First-principles data

NiAs-type aluminium phosphide | r²SCAN | lattice constant a 3.598 Å | lattice constant c 5.708 Å
Bi2OS2 (P4/nmm, #129), Te on the S site (4-fold site), 12.5% Te substitution | HSE06+D3 | lattice constant a 3.947 Å | lattice constant c 14.71 Å | mean distance from the doped site to its 4 nearest neighbours 3.020 Å | change in volume per atom 6.315 %
Zn2ScLa (P4/mmm, #123) | r²SCAN | lattice constant a 3.494 Å | lattice constant c 7.247 Å | density 5.904 g/cm³ | mean distance to the nearest neighbour 2.971 Å | shortest distance between two atoms 2.864 Å
Cu2HgGeS2Se2 (C2) | r²SCAN | lattice constant a 12.11 Å | lattice constant b 5.643 Å | lattice constant c 5.657 Å
Nb3S4 (P6_3/m, #176), Br on the S site (6-fold site), 6.25% Br substitution | r²SCAN | lattice constant a 9.743 Å | lattice constant c 3.401 Å | mean distance from the doped site to its 6 nearest neighbours 2.770 Å | change in volume per atom 2.500 %
ZnCdMgS3 (C2, #5) | r²SCAN | lattice constant a 5.618 Å | lattice constant b 17.02 Å | lattice constant c 3.972 Å
Ge3Si (C2, #5), Ga on the Si site (next to 3 Ge and 1 Si), on 1 of 6 sublattice sites | r²SCAN | lattice constant a 8.357 Å | lattice constant b 8.351 Å | lattice constant c 6.975 Å | mean distance from the doped site to its 4 nearest neighbours 2.479 Å | change in volume per atom 0.630 %
In3Sr5 (Fmmm, #69), Sn on the In site (site 1 of 3), on 1 of 12 sublattice sites | r²SCAN | lattice constant a 12.44 Å | lattice constant b 12.45 Å | lattice constant c 16.34 Å | mean distance from the doped site to its 10 nearest neighbours 3.735 Å | change in volume per atom -0.515 %
B2 WMo (Pm-3m) | r²SCAN | lattice constant a 3.163 Å
Co4Rh3 (R3m, #160) | GGA-PBEsol | lattice constant a 2.590 Å | lattice constant c 43.34 Å | density 10.77 g/cm³ | mean distance to the nearest neighbour 2.506 Å | shortest distance between two atoms 2.436 Å
Bi3Sn3Cu5Au (P3m1, #156), Fe on the Cu site (site 1 of 5), on 1 of 15 sublattice sites | r²SCAN | lattice constant a 4.300 Å | lattice constant c 15.56 Å | mean distance from the doped site to its 8 nearest neighbours 2.717 Å | change in volume per atom 0.120 %
Al5PtTi (P4/mmm, #123), Si on the Al site (12-fold site), on 1 of 20 sublattice sites | r²SCAN | lattice constant a 4.166 Å | lattice constant c 6.550 Å | mean distance from the doped site to its 12 nearest neighbours 2.824 Å | change in volume per atom -0.577 %
Co3Ga2Sn2 (C2/m) | r²SCAN | lattice constant a 5.950 Å | lattice constant b 11.86 Å | lattice constant c 4.329 Å | density 8.793 g/cm³ | mean distance to the nearest neighbour 2.495 Å | mean distance from Sn to its 12 nearest neighbours 2.788 Å
rhombohedral AlBiO3, Y on the Bi site, 25% Y substitution | HSE | lattice constant a 5.327 Å | lattice constant c 13.15 Å | mean distance from the doped site to its 6 nearest neighbours 2.336 Å | change in volume per atom -3.122 %
AlInSe2 (I4/mcm, #140) | r²SCAN | lattice constant a 8.257 Å | lattice constant c 6.041 Å
Pt3Sc4Ge (Pmm2, #25) | r²SCAN | lattice constant a 3.461 Å | lattice constant b 4.285 Å | lattice constant c 10.17 Å | density 9.226 g/cm³ | mean distance to the nearest neighbour 2.725 Å | mean distance from Ge to its 9 nearest neighbours 2.825 Å
In7P5Sb2 (P1, #1), Ru on the In site (site 1 of 7), on 1 of 14 sublattice sites | r²SCAN | lattice constant a 4.295 Å | lattice constant b 7.374 Å | lattice constant c 12.75 Å | mean distance from the doped site to its 4 nearest neighbours 2.401 Å | change in volume per atom -2.561 %
GaAuSc (P6_3/mmc, #194) | r²SCAN | lattice constant a 4.402 Å | lattice constant c 6.509 Å
LuBi2O4At (P4/mmm), Sn substituting for Bi, 1 in 8 | r²SCAN | lattice constant a 3.882 Å | lattice constant c 9.825 Å | mean distance from the doped site to its 4 nearest neighbours 2.154 Å | change in volume per atom -0.629 %
In2Ag2GeSe6 (Cc, #9) | r²SCAN | lattice constant a 12.88 Å | lattice constant b 7.593 Å | lattice constant c 12.82 Å; vs experimental value: a = 12.692, b = 7.492, c = 12.644 Å (on the paper's own axes)
Al8AsSb7 (P3m1, #156), P on the Sb site (site 2 of 7), on 1 of 21 sublattice sites | r²SCAN | lattice constant a 4.290 Å | lattice constant c 28.29 Å | mean distance from the doped site to its 4 nearest neighbours 2.430 Å | change in volume per atom -1.509 %
YZnGa2 (P4/mmm) | r²SCAN | lattice constant a 4.233 Å | lattice constant c 4.188 Å
clinopyroxene manganese metagermanate | r²SCAN (remark: not the ground state) | lattice constant a 9.926 Å | lattice constant b 9.258 Å | lattice constant c 5.278 Å; vs experimental value: a = 9.914, b = 9.273, c = 5.274 Å (298 K, neutron powder diffraction, on the paper's own axes)
In3SbTe2 (P-3m1) | r²SCAN | lattice constant a 4.359 Å | lattice constant c 10.72 Å
Ge2SiN4 (I4_1/amd, #141), Ga on the Ge site, on 1 of 8 sublattice sites | r²SCAN | lattice constant a 5.707 Å | lattice constant c 8.082 Å | mean distance from the doped site to its 6 nearest neighbours 2.035 Å | change in volume per atom 0.513 %
AlCoMn2 (F-43m, #216), Zr on the Mn site (next to 4 Co and 4 Mn), on 1 of 16 sublattice sites | r²SCAN | lattice constant a 5.959 Å | mean distance from the doped site to its 8 nearest neighbours 2.631 Å | change in volume per atom 2.670 %
Al5Ga2InP8 (Pm, #6) | r²SCAN | lattice constant a 6.410 Å | lattice constant b 3.893 Å | lattice constant c 13.52 Å
Ag3Zn4 (I4/mmm, #139) | r²SCAN | lattice constant a 3.134 Å | lattice constant c 21.84 Å | density 9.061 g/cm³ | mean distance to the nearest neighbour 2.698 Å | mean distance from Zn to its 14 nearest neighbours 2.886 Å
Ir3Nb (Pm-3m, #221) | r²SCAN | lattice constant a 3.899 Å; vs experimental value: a = 3.893 Å (diffraction)
Ni3Sn-type InNi3, Sb on the In site, on 1 of 6 sublattice sites | r²SCAN | lattice constant a 5.275 Å | lattice constant c 4.185 Å | mean distance from the doped site to its 12 nearest neighbours 2.623 Å | change in volume per atom -0.427 %
InCdAsS (R3m, #160), Zn on the Cd site, on 1 of 7 sublattice sites | r²SCAN | lattice constant a 4.230 Å | lattice constant c 20.59 Å | mean distance from the doped site to its 4 nearest neighbours 2.431 Å | change in volume per atom -1.608 %
A-site-ordered spinel Cr4InCuS8 | GGA-PBEsol | lattice constant a 9.962 Å; vs experimental value: a = 10.06 Å (A-site ordered cubic spinel, 300 K, synchrotron powder XRD)